At the r2SCAN+SOC level, rhombohedral Be3CdSe2Te2 (No. 160) shows a V/N of 22.7 Å3/atom.
According to HSE06+D3, monoclinic tellurium disulfide (TeS2) (No. 5) has a V/N of 29.5 Å3/atom.
According to r²SCAN, rhombohedral RbScTe2 (No. 166) (under uniaxial strain of +0.5% in the [1-100] direction) has a V/N of 34.4 Å3/atom.
At the PBEsol level, tetragonal AgZnSbO4 (No. 82) shows a V/N of 16.1 Å3/atom.
At the r²SCAN level, Ag2CdSiSe4 (I-42m) shows a V/N of 25.7 Å3/atom.
According to rigid-ion Morse (force field), monoclinic Mg3Zn3SnO8 (No. 12) has a V/N of 10.4 Å3/atom.
At the HSEsol level, monoclinic Ba2V3O9 (No. 4) (under uniaxial strain of +2.25% in the [001] direction) shows a V/N of 14.7 Å3/atom. In experiments on unstrained Ba2V3O9 (P21), the volume is 14.70 Å³/atom (diffraction).
At the PBEsol level, rhombohedral Y2In2AlN5 (No. 166) shows a V/N of 12.4 Å3/atom.